Calculated properties

Crystal & Symmetry & Case & Method & Remark & Result & lab value \\
\hline
HfSi3C4 & #156 & - & PBEsol & - & volume 11.7 Å³/atom & - \\
Ba2CrSn2O8 & #100 & - & PBE+U & - & formation energy -2.30 eV/atom & - \\
ordered Hf0.5Ti0.5Si2 & #38 & -1.2% biaxial strain in the (010) plane & PBE & - & density of states within about 0.2 eV of the Fermi level 0.245 states/eV per atom; energy relative to the unstrained cell 3.605 meV/atom; mean in-plane stress, positive in tension -3.045 GPa & - \\
Pb2TiSnO6 & #123 & - & r2SCAN & - & density 8.706 g/cm³; mean distance to the nearest neighbour 2.148 Å; lattice constant a 5.664 Å; lattice constant c 4.025 Å; mean distance from the Pb site to its 12 nearest neighbours 2.837 Å & - \\
ordered ScSbSe0.5STe1.5 & - & atomically thin sheet & PBE & - & mean distance to the nearest neighbour 2.712 Å; height between the outermost atoms 7.239 Å; lattice constant a 4.049 Å; lattice constant b 7.080 Å; mean distance from the Sc site to its 6 nearest neighbours 2.834 Å & - \\
Co2PtNiGe8 & #12 & +1.6% biaxial strain in the (001) plane & r2SCAN & - & volume 15.8 Å³/atom & - \\
Sb2S3 & - & atomically thin sheet, +1.6% uniaxial strain along a shortest lattice vector, other dimensions held & PET-OMAD-S (machine-learned potential) & - & energy relative to the unstrained cell 1.207 meV/atom; uniaxial stress, positive in tension 0.903 N/m & - \\
Mn2FeO3 & P2/m & -0.75% biaxial strain in the (001) plane & MACE-MPA-0 (machine-learned potential) & - & volume 11.4 Å³/atom & - \\
pyrochlore Yb2Ti2O7 & - & +1.5% biaxial strain in the (001) plane & HSEsol & 4f levels left out & calculated band gap 3.98 eV & - \\
Nb3W4 & #8 & - & PET-OMat-S (machine-learned potential) & without LO-TO splitting & highest zone-center phonon frequency 236 cm-1 & - \\
GeSi2O6 & #5 & +2% biaxial strain in the (001) plane & PBEsol & - & longest distance from Ge to its first shell of neighbours 1.743 Å; strain normal to the (001) plane -0.665 % & - \\
FeSi-type RuSi & P213 & +1.5% biaxial strain in the (001) plane, other dimensions held & PBE0 & doubtful: the step to a band edge, which was taken from another method's bands, may not hold here & calculated band gap 1.31 eV & unstrained RuSi (P213): band gap 0.26 eV (electrical transport) \\